DFT results

Th-Ir-Bi compound ThIrBi, film with its surfaces parallel to the (110) planes, approximately 7 Å thick, with La on the outermost Th sites by PBEsol → theoretical band gap 0.00 eV
PdNi₄S₈ (palladium nickel sulfide) (F4̄3m), (001) surface, 14.2 Å thick by PBEsol → theoretical band gap 0.00 eV
SrLa4Pt4 (I4/m), (100) surface, 19.1 Å film by HSE06 → theoretical band gap 0.00 eV
bct In by HSE06 → theoretical band gap 0.00 eV; vs observed: band gap = 0 eV (a metal, no gap)
La3Pt2In3 (P-62m), (10-10) surface, 13.5 Å film by HSE06 → theoretical band gap 0.00 eV
C (Fd-3m), (111) surface, 10.3 Å film, hydrogen-capped by r2SCAN → theoretical band gap 3.19 eV; vs observed: bulk C (diamond, Fd-3m): band gap = 5.4 eV (298 K)
ZrMo₂O₈ (zirconium molybdenum oxide) (C2/m) by HSE06 → theoretical band gap 4.12 eV
Ir3Ni (P-6m2), (11-20) surface, 6.7 Å film by HSE06 → theoretical band gap 0.00 eV